First-principles data

N12-SX gives arsenic triselenide in R-3m ((0001) biaxial strain, ε∥ = +3.6%, ε⊥ = 0) a calculated Eg (direct) of 0.902 eV. Experimentally, unstrained As2Se3 (phase not stated) has a smallest direct gap of 2.2 eV (single crystal, optical absorption and photoconduction).
B3LYP gives BaLi2Se2 in I4/mmm a calculated Eg (direct) of 3.058 eV.
evGW0@PBEsol predicts that Ba2CuAgCd2S5 in Cm (+1.5% equibiaxial strain in (001)) has a calculated Eg (direct) of 1.698 eV.
r²SCAN-L predicts that LaTaN2O in Ima2 has a calculated Eg (direct) of 1.594 eV. In the lab, LaTaN2O (alloy, Imma) shows a band gap of 2.0 eV (optical measurement).